Computed values

Formula  Space group  observed  Functional  Cell volume per atom [Å3/atom]
RbCrI$_3$  C2/c  RbCrI3 (C2): volume 37.65 Å³/atom (diffraction)  r²SCAN+U+rVV10  38.2
Cu$_2$(NO$_3$)$_4$·5H$_2$O  C2/c  -  r²SCAN+U+rVV10  9.1
ScPd6Si4  P-6m2  -  DFT (r2SCAN)  14.9
NiCu$_3$  Pmmm  -  DFT (r2SCAN)  11.1